compound	symmetry	case	functional	result	expt.
HfSiO4	P21	substitutional Al on the Si site (site 1 of 2), 1 in 4	PBEsol	unit cell dimension a 8.079 angstrom; unit-cell edge length b 8.141 angstrom; lattice constant c 8.024 angstrom; mean dopant-site bond length (CN = 4) 1.749 angstrom; volume change per atom 5.634 %	-
InAlNSb	P3m1	-	PBEsol	unit cell dimension a 3.874 angstrom; lattice constant c 6.554 angstrom; theoretical density 5.410 g/cm³; average nearest-neighbour interatomic distance 2.155 angstrom; min. internuclear distance 1.863 angstrom	-
AgCuAl2	P2/m	substitutional Ge on the Al site (next to 2 Ag, 6 Al and 4 Cu), under +2.4% of biaxial strain in the (001) plane (on the ordered crystal's own axes), 6.25% Ge	PBE	unit cell dimension a 4.741 angstrom; unit-cell edge length b 2.969 angstrom; lattice constant c 4.845 angstrom; mean dopant-site bond length (CN = 12) 2.859 angstrom; volume change per atom 0.209 %	-
TaMoS3Se	P3m1	-	rev-vdW-DF2	unit cell dimension a 3.276 angstrom; lattice constant c 12.44 angstrom	-
InGaAlN3	P3m1	-	PBE	unit cell dimension a 3.293 angstrom; lattice constant c 8.146 angstrom	-
Mn2PdNi	-	(110) film, about 8 Å thick (on the ordered crystal's own axes)	PBEsol	unit cell dimension a 4.052 angstrom; unit-cell edge length b 6.382 angstrom; average nearest-neighbour interatomic distance 2.478 angstrom; height difference Δz between the highest and lowest atoms 6.182 angstrom	-
CoCrSi2	P21	-	PBE	unit cell dimension a 4.560 angstrom; unit-cell edge length b 4.450 angstrom; lattice constant c 4.564 angstrom; theoretical density 5.992 g/cm³; average nearest-neighbour interatomic distance 2.305 angstrom; conventional-cell β 90.23 °	-
theta-TaN	-	-	r2SCAN	unit cell dimension a 2.936 angstrom; lattice constant c 2.885 angstrom; theoretical density 15.03 g/cm³; average nearest-neighbour interatomic distance 2.226 angstrom; mean nearest-neighbour (NN) distance of nitrogen for a coordination number of 6 2.226 angstrom	a = 2.934, c = 2.883 Å (powder XRD refinement); TaN (hexagonal): density = 14.34 g/cm³ (X-ray)
CuAu3	Pm-3m	-	PBEsol	unit cell dimension a 3.973 angstrom; theoretical density 17.32 g/cm³; average nearest-neighbour interatomic distance 2.810 angstrom; min. internuclear distance 2.810 angstrom	a = 3.98 Å (diffraction)
Si3C	C2/m	substitutional B on the C site, 12.5% B	r2SCAN	unit cell dimension a 11.72 angstrom; unit-cell edge length b 3.398 angstrom; lattice constant c 6.138 angstrom; avg. dopant–NN distance 1.706 angstrom; volume change per atom 0.193 %	-
InGaO3	R32	F substituting for O (next to 2 Ga), 1 in 24	PBEsol	unit cell dimension a 5.304 angstrom; lattice constant c 13.95 angstrom; mean dopant-site bond length (CN = 2) 2.136 angstrom; volume change per atom 1.779 %	-
CuFeI4	P2/m	-	rev-vdW-DF2	unit cell dimension a 6.600 angstrom; unit-cell edge length b 3.880 angstrom; lattice constant c 7.088 angstrom; theoretical density 5.738 g/cm³; average nearest-neighbour interatomic distance 2.737 angstrom; conventional-cell β 91.62 °	-
Sn2HfGeN4	Cm	-	PBEsol	unit cell dimension a 9.396 angstrom; unit-cell edge length b 5.806 angstrom; lattice constant c 5.278 angstrom; conventional-cell β 122.8 °	-
InSc3Al2N6	P3m1	substitutional Pb on the Sc site (site 2 of 3), 1 in 9	PBE	unit cell dimension a 3.416 angstrom; lattice constant c 16.38 angstrom; mean dopant-site bond length (CN = 4) 2.317 angstrom; volume change per atom 2.316 %	-
ordered Sb2Se1.5Te1.5	Pm	substitutional Pb on the Sb site (site 5 of 8), 1 in 16	PBE+D3(BJ)	unit cell dimension a 11.60 angstrom; unit-cell edge length b 4.108 angstrom; lattice constant c 12.28 angstrom; mean dopant-site bond length (CN = 6) 3.122 angstrom; volume change per atom -0.015 %	-
rutile GeO2	P42/mnm	-	PBEsol	unit cell dimension a 4.428 angstrom; lattice constant c 2.884 angstrom; theoretical density 6.144 g/cm³; average nearest-neighbour interatomic distance 1.884 angstrom; min. internuclear distance 1.884 angstrom	a = 4.395, c = 2.86 Å (X-ray diffraction), density = 6.3 g/cm³ (tetragonal)
Li3Al2GaO6	C2/m	-	r2SCAN	unit cell dimension a 4.911 angstrom; unit-cell edge length b 8.507 angstrom; lattice constant c 5.025 angstrom	-
B2PN	P-4m2	-	PBE	unit cell dimension a 2.907 angstrom; lattice constant c 4.155 angstrom	-
TaRuNiAl	P4mm	-	PBEsol	unit cell dimension a 2.992 angstrom; lattice constant c 6.151 angstrom; theoretical density 11.09 g/cm³; average nearest-neighbour interatomic distance 2.575 angstrom; min. internuclear distance 2.518 angstrom	-
Sc6CdIn	P-6m2	Hg substituting for In, 1 in 6	PBEsol	unit cell dimension a 6.320 angstrom; lattice constant c 5.120 angstrom; mean dopant-site bond length (CN = 12) 3.128 angstrom; volume change per atom -0.302 %	-
low cristobalite (SiO2)	-	-	PBEsol	unit cell dimension a 5.046 angstrom; lattice constant c 7.037 angstrom; theoretical density 2.227 g/cm³; average nearest-neighbour interatomic distance 1.620 angstrom; mean nearest-neighbour (NN) distance of silicon for a coordination number of 4 1.620 angstrom	a = 4.973, c = 6.924 Å (α-cristobalite), density = 2.26 g/cm³ (cristobalite, X-ray density, phase in fly ash sintered at 1200 C, X-ray diffraction)
TaNbS3Se	P3m1	-	PBE+D3(BJ)	unit cell dimension a 3.333 angstrom; lattice constant c 12.13 angstrom	-
Zr2TiSiO8	I-4m2	substitutional Nb on the Zr site (site 1 of 2), 1 in 6	PBE	unit cell dimension a 6.752 angstrom; lattice constant c 6.212 angstrom; mean dopant-site bond length (CN = 8) 2.187 angstrom; volume change per atom -0.707 %	-
NiCuSi	F-43m	-	PBEsol	unit cell dimension a 5.372 angstrom	-
ordered Mg0.5Zn0.5O	R-3m	substitutional N on the O site, under -3% of biaxial strain in the (0001) plane ({111} on the underlying cubic axes), 1 in 14	PBEsol	unit cell dimension a 2.917 angstrom; lattice constant c 14.96 angstrom; mean dopant-site bond length (CN = 6) 2.085 angstrom; volume change per atom 0.457 %	-
Ta3Nb3Ru2C4	P-3m1	substitutional Ge on the Ru site, 16.7% Ge	PBE	unit cell dimension a 3.137 angstrom; lattice constant c 18.56 angstrom; mean dopant-site bond length (CN = 12) 2.976 angstrom; volume change per atom 0.480 %	-
CdZn3SeSTe2	Cm	substitutional Cl on the S site, 1 in 4	PBE	unit cell dimension a 8.590 angstrom; unit-cell edge length b 8.634 angstrom; lattice constant c 6.013 angstrom; mean dopant-site bond length (CN = 4) 2.888 angstrom; volume change per atom 3.179 %	-
ordered Hf0.5Ti0.5O2	P21212	-	PBEsol	unit cell dimension a 4.693 angstrom; unit-cell edge length b 5.062 angstrom; lattice constant c 5.608 angstrom; theoretical density 7.238 g/cm³; average nearest-neighbour interatomic distance 1.951 angstrom; min. internuclear distance 1.894 angstrom	Hf0.5Ti0.5O2 (Pbcn): density = 7.21 g/cm³
AlRhCo2	Pmmm	substitutional Ag on the Rh site, 25% Ag	PBEsol	unit cell dimension a 2.641 angstrom; lattice constant c 5.114 angstrom; mean dopant-site bond length (CN = 12) 2.614 angstrom; volume change per atom 1.753 %	-
ilmenite-type MnGeO3	-	substitutional Sn on the Ge site, 1 in 8	r2SCAN	unit cell dimension a 5.063 angstrom; lattice constant c 14.38 angstrom; mean dopant-site bond length (CN = 6) 2.058 angstrom; volume change per atom 1.977 %	-
InP	I-4m2	under -0.5% of biaxial strain in the (001) plane	PBE	unit cell dimension a 4.192 angstrom; lattice constant c 5.986 angstrom	-
Mg2CdZnO4	R-3m	-	PBEsol	unit cell dimension a 3.073 angstrom; lattice constant c 30.38 angstrom; theoretical density 5.823 g/cm³; average nearest-neighbour interatomic distance 2.150 angstrom; min. internuclear distance 2.115 angstrom	-